Calculated properties

* Sr2HfPbO6 (P4/m): MACE-MPA-0+D3(BJ) (machine-learned potential) lowest optical phonon at the zone centre (negative if imaginary) -38.38 cm⁻¹
* cubic LaAlO3 (Pm-3m): PBEsol lowest optical phonon at the zone centre (negative if imaginary) 150.8 cm⁻¹
* MoVS4 (P-6m2), on the lattice of MoVSe4: PBE (remark: doubtful: the average over energy may be far from the value at the Fermi level itself, and can even change the other way) density of states within about 0.2 eV of the Fermi level 0.243 states/eV per atom
* monoclinic silver orthovanadate (Ag₃VO₄) (No. 15): PBEsol (remark: doubtful) mean electronic relative permittivity 7.007, long-wavelength refractive index (mean over directions) 2.647
* hexagonal CrTaN₂ (No. 174): SevenNet-0 (machine-learned potential) lowest optical phonon at the zone centre (negative if imaginary) 59.98 cm⁻¹
* monoclinic ordered Y₃In₀.₅Al₀.₅N₄ (No. 12): PET-MAD-S 1.6 (machine-learned potential) shear modulus (Hill average) 93.41 GPa, Young's modulus (Hill average) 234.3 GPa, Poisson's ratio (Hill average) 0.254, longitudinal speed of sound in a polycrystal 6.868 km/s, transverse speed of sound in a polycrystal 3.942 km/s, elastic Debye temperature 546.2 K
* orthorhombic PdCoFe₂ (No. 65), -1% (010) biaxial strain: PBEsol density of states within about 0.2 eV of the Fermi level 0.758 states/eV per atom, spin polarisation near the Fermi level -56.79 %, largest spin moment on one atom 2.774 μB, mean in-plane stress, positive in tension -0.891 GPa
* CrB-type NiZr, -0.8% (001) biaxial strain: PBEsol volume 16.1 Å³ per atom [experiment: unstrained NiZr (Cmcm): volume 16.65 Å³/atom (diffraction)]
* In2SiGeO7 (Cm), +1.6% uniaxial strain along [001], other dimensions held: MACE-MPA-0 (machine-learned potential) energy relative to the unstrained cell 1.980 meV/atom, uniaxial stress, positive in tension 3.049 GPa
* wurtzite boron phosphide (No. 186), -1% (0001) biaxial strain: PBE mean electron effective mass 0.35 electron masses [experiment: unstrained BP (zincblende, F-43m): electron mass 0.67 m_e (300 K)]
* BaSrHfTaO6 (F-43m): MACE-MPA-0 (machine-learned potential) longitudinal speed of sound in a polycrystal 5.652 km/s, transverse speed of sound in a polycrystal 3.069 km/s, elastic Debye temperature 421.4 K
* hexagonal CrLaGe₃ (No. 194): PBE net magnetic moment 0.26 μB per atom [experiment: saturation moment per atom 0.25 μB (hexagonal)]
* rhombohedral zinc metasilicate (ZnSiO₃) (No. 155), uniaxial [0001] strain of +1.2%: HSE06@PBE computed band gap 4.86 eV
* hexagonal ordered Na₀.₅Li₀.₅O (No. 194): PBEsol volume 10.3 Å³ per atom
* trigonal Al₂B₂N₃Sb (No. 156), at a pressure of 10 GPa: PET-OMAD-S (machine-learned potential) volume 10.5 Å³ per atom
* monoclinic SnPbZn₂ (No. 6), +1% (001) biaxial strain: PBE density of states within about 0.2 eV of the Fermi level 0.403 states/eV per atom, mean Fermi velocity 11.04 10⁵ m/s, energy relative to the unstrained cell 1.024 meV/atom, mean in-plane stress, positive in tension 0.642 GPa
* LuCoGa5 (P4/mmm), -3% uniaxial strain along [001]: SevenNet-l3i5 (machine-learned potential) volume 16.9 Å³ per atom
* SrHfRu2Ge2 (Pmn21), +2% uniaxial strain along [010]: AM05 density of states within about 0.4 eV of the Fermi level 0.608 states/eV per atom
* Ga2TeSe, sheet: r2SCAN+D3(BJ) computed smallest direct gap 2.094 eV
* tetragonal copper(I) chloride (CuCl) (No. 141): HSE06 computed band gap 2.73 eV [experiment: CuCl (F-43m): band gap 3.4 eV (direct)]
* rhombohedral ordered MnNi₂In₀.₅Ga₀.₅ (No. 166), uniaxial ε_[11̄00] = -3.6%, ε_⊥ = 0: PBEsol computed band gap 0.00 eV
* hexagonal ordered Ge₀.₇₅Si₀.₂₅ (No. 186): WC computed smallest direct gap 0.176 eV
* trigonal lanthanum scandate (LaScO₃) (No. 156): rSCAN hole mass (harmonic mean over directions) 1.984 m_e
* cubic AlGd₃B (No. 221), in the Gd₃AlC lattice: PBE mean distance to the nearest neighbour 2.674 Å, mean distance from the B site to its 6 nearest neighbours 2.469 Å
* monoclinic BaSeS (No. 9): PBE volume 32.2 Å³ per atom
* tetragonal ordered Ta₀.₅Nb₀.₅Ir (No. 123), -0.8% (001) biaxial strain: PBEsol volume 15.5 Å³ per atom
* hexagonal Bi₃Ba₅ (No. 193): WC computed band gap 0.00 eV
* tetragonal In₃P₂Sb (No. 119): HSE06 computed band gap 0.54 eV
* triclinic Nb₂ScYO₈ (No. 1), uniaxial ε_[010] = -1.5%, ε_⊥ = 0: PBE energy relative to the unstrained cell 2.494 meV/atom, uniaxial stress, positive in tension -4.183 GPa
* LuF3 (P-3m1), +1.5% shear strain between [1-100] and [11-20]: PBE0@PBE computed band gap 10.75 eV
* rhombohedral NbHfC₂ (No. 166), in the HfWC₂ lattice: LDA density of states within about 0.2 eV of the Fermi level 0.304 states/eV per atom, mean Fermi velocity 6.490 10⁵ m/s
* Ti2IrNiSi2 (P21/m): PET-OMat-S (machine-learned potential) formation energy -0.90 eV per atom